Simulation summary

With DFT-LDA, we obtain for Zr-site Mg (Mg_Zr) in barium zirconium oxide (BaZrO3) (I4/mcm) (sublattice concentration 1/8) (remark: doubtful: the moment doesn't fit the electron count, so bands are partly filled on this k-mesh) a net spin moment of the cell of 1.005 μB and a largest spin moment on one atom of 0.081 μB.
With AM05, we obtain for rubidium sodium magnesium phosphide (RbNaMg2P2) (P4mm) a calculated widest gap near the Fermi level of 1.262 eV and a calculated gap between filled and empty levels of 1.262 eV.
With DFT (r2SCAN), we obtain for In-site Re (Re_In) in orthorhombic LaInO3 (Pnma) (25% Re-doped) a net spin moment of the cell of 2 μB.
With DFT (PBEsol), we obtain for the TlHfS2F (0 1 0) surface (P2_1/m) (5.5 Å thick) a surface energy of 0.62 J/m2.
With DFT (r2SCAN), we obtain for Al-site Cd (Cd_Al) (12-fold site) in U-Fe-Al compound UFe4Al8 (C2/m) (sublattice concentration 1/16) a density of states within about 0.4 eV of the Fermi level of 0.607 states/eV per atom, a spin polarisation near the Fermi level of -13.94 %, a net spin moment of the cell of 19.25 μB and a largest spin moment on one atom of 2.108 μB.
Calculations on the Sc4AsTe3 (1 0 0) surface (I4/mmm) (5.7 Å thick) with DFT (PBEsol) yield a work function of 3.65 eV.
Calculations on a neutral vacant Y site (Va_Y) in Y2CS (R-3m) (relative to the pure elements, supercell of 28 atoms) with DFT (PBEsol) yield a defect formation energy of 7.21 eV.
With DSH, we obtain for a neutral vacant O site (Va_O) (site 1 of 6) in cadmium zinc oxide (CdZn2O3) (Pm) (24-atom simulation cell) a calculated widest gap near the Fermi level of 2.359 eV and a calculated gap between filled and empty levels of 2.359 eV.
Calculations on the Au-In-Sn compound Au3In4Sn2 (P3m1) with DFT (PBEsol) yield a density of states within about 0.4 eV of the Fermi level of 0.344 states/eV per atom.
Calculations on a thin film exposing the (001) face of Ba-Ag-Sn compound Ba3Ag2Sn2 (slab thickness of about 8 Å, indexed in the ordered cell, Sn atoms nearest the surface replaced with Si) with HSEsol yield a calculated band gap of 0.00 eV.
With PET-OMAD-S (machine-learned potential), we obtain for the Ba-Mg-Ag-Au compound BaMg6Ag2Au2 (Amm2) an energy of formation of -0.37 eV/atom.
With DFT (PBEsol), we obtain for S substituting for C in Ti3AlC2 (P63/mmc) (1 in 16) a density of states within about 0.4 eV of the Fermi level of 0.345 states/eV per atom.
Calculations on the Pd-Au compound Pd4Au5 (I4/mmm) with DFT (r2SCAN) yield a density of states within about 0.2 eV of the Fermi level of 0.466 states/eV per atom.
With r2SCAN+D3(BJ)-ATM, we obtain for the AgH3NBr (0 1 0) surface (P2_1/m) (11.8 Å thick) an electron affinity of 2.58 eV.
With DFT-LDA, we obtain for the (1 0 0) surface of yttrium osmium silicide (YOs2Si2) (I4/mmm) (4.1 Å thick) a density of states within about 0.2 eV of the Fermi level of 1.002 states/eV per atom.
Calculations on In substituting for Ir (8-fold site) in Ti2FeIr2PdAl2 (P-4m2) (1 in 8) with rev-vdW-DF2 yield a density of states within about 0.4 eV of the Fermi level of 0.549 states/eV per atom, a spin polarisation near the Fermi level of 27.57 %, a net spin moment of the cell of 2.753 μB and a largest spin moment on one atom of 1.018 μB.
With DFT (r2SCAN), we obtain for Y4CN (Imma) a lattice constant a of 7.163 Å, a lattice constant b of 7.227 Å, a lattice constant c of 10.15 Å, a density of 4.826 g/cm³, a mean distance to the nearest neighbour of 2.460 Å and a shortest distance between two atoms of 2.456 Å.
Calculations on a neutral vacant As site (Va_As) (7-fold site) in strontium calcium zinc arsenide (SrCaZn2As3) (P-1) (28-atom simulation cell) with hybrid DFT (HSE06) yield a calculated widest gap near the Fermi level of 0.564 eV and a calculated gap between filled and empty levels of 0.000 eV.
Calculations on the La-Zn-Ga compound LaZnGa3 (P2_1/m) with PET-OMat-S (machine-learned potential) yield a lowest optical phonon at the zone centre (negative if imaginary) of 50.45 cm⁻¹.
Calculations on In-site Al (Al_In) (site 2 of 2) in γ-InSe (R3m) (sublattice concentration 1/14) with DFT-LDA yield a calculated widest gap near the Fermi level of 0.308 eV and a calculated gap between filled and empty levels of 0.308 eV. Experimentally, undoped InSe (R3m) has a band gap of 1.26 eV (300 K, Photoluminescence).
With rVV10, we obtain for a neutral Pt vacancy (next to 5 Se and 1 Te) in Pt3SSe3Te2 (Cm) (27-atom cell, from the pure elements) (remark: doubtful: the cell, or its vacuum, may be too small for this result) a defect formation energy of 1.97 eV.
With DFT (PBEsol), we obtain for a neutral vacant P site (Va_P) (site 1 of 2) in rubidium potassium gold phosphide (RbK3Au2P2) (Pm) (relative to the pure elements, supercell of 32 atoms) (remark: doubtful) a defect formation energy of 2.60 eV.
With LAK, we obtain for ZrAuCu4 (F-43m) a calculated band gap of 0.00 eV.
With DFT-LDA, we obtain for the Pb4SnSSe4 (1 0 0) surface (I4/m) (14.3 Å thick) (remark: doubtful: it includes the strain energy of another functional's geometry) a surface energy of 0.52 J/m2.